First-principles data

## OsSr<sub>2</sub>NaS<sub>6</sub> (Fm-3m, No. 225), external pressure of 6 GPa
optB86b-vdW results
density of states within about 0.2 eV of the Fermi level: 0.774 states/eV per atom

## Ba2LaNbO6 (C2/m)
DFT (r2SCAN) results
shortest distance from La to its first shell of neighbours: 2.383 Å
longest distance from La to its first shell of neighbours: 2.390 Å

## LaInSb (I41md), at 1.5 GPa
DFT (r2SCAN) results
volume: 30.4 Å³/atom

## hexagonal diamond Si (P6<sub>3</sub>/mmc, No. 194), -2.25% equibiaxial strain in (0001)
MACE-MPA-0 (machine-learned potential) results
remark: without LO-TO splitting
highest zone-center phonon: 448 cm-1
experiment: unstrained Si (4-layer polytype, P63/mmc): highest zone-centre phonon 516 cm⁻¹ (powder, Raman at room temperature)

## TaInO<sub>4</sub> (Cmmm, No. 65)
DFT (r2SCAN) results
electron effective mass: 0.72 m_e

## Nb<sub>2</sub>TaN<sub>3</sub> (Immm, No. 71)
MACE-MPA-0 (machine-learned potential) results
volume: 11.2 Å³/atom

## Cd2Zn2S3Te (P3m1)
PBE+D3 results
remark: doubtful
shear modulus (Hill average): 12.97 GPa
Young's modulus (Hill average): 36.19 GPa
elastic constant C11: 74.31 GPa
elastic constant C12: 49.76 GPa
elastic constant C13: 38.85 GPa
elastic constant C33: 116.4 GPa

## ordered Sn<sub>0.25</sub>Ge<sub>0.5</sub>Si<sub>0.25</sub>O<sub>2</sub> (Cmmm, No. 65), uniaxially strained by -0.5% along [100]
HSE06@PBE results
calculated band gap: 3.69 eV

## GaSBr (Pmmn, No. 59), uniaxially strained by -1.2% along [010]
DFT (r2SCAN) results
calculated smallest direct gap: 1.708 eV

## HfNiF<sub>6</sub> (Fm-3m, No. 225)
DFT (LDA) results
largest spin moment on one atom: 1.694 μB

## HfTiCSi (Pmn21), -2.4% biaxial strain in the (001) plane
PET-OMAD-S (machine-learned potential) results
volume: 12.7 Å³/atom

## ordered W<sub>0.25</sub>Mo<sub>0.75</sub>S<sub>1.25</sub>Se<sub>0.75</sub> (Pm, No. 6), [010]–[001] shear strain: +6.75%
PET-OMat-S+D3(BJ) (machine-learned potential) results
energy relative to the unstrained cell: 3.458 meV/atom
shear stress: 0.719 GPa

## Al<sub>2</sub>GaN<sub>3</sub> (Immm, No. 71), -1% equibiaxial strain in (001)
SevenNet-l3i5+D3(BJ) (machine-learned potential) results
energy relative to the unstrained cell: 3.148 meV/atom
mean in-plane stress, positive in tension: -5.963 GPa

## CoInCa<sub>3</sub>O<sub>6</sub> (R-3c, No. 167)
PBE+U results
largest spin moment on one atom: 0.000 μB

## CdTeMoO6 (P-421m), +1.2% biaxial strain in the (001) plane
HSE06@PBE results
calculated band gap: 4.60 eV
experiment: unstrained CdTeMoO6 (tetragonal, P-421m): band gap 3.59 eV

## Al<sub>3</sub>B<sub>5</sub>N<sub>8</sub> (Pmm2, No. 25)
HSE06@PBE results
calculated smallest direct gap: 4.144 eV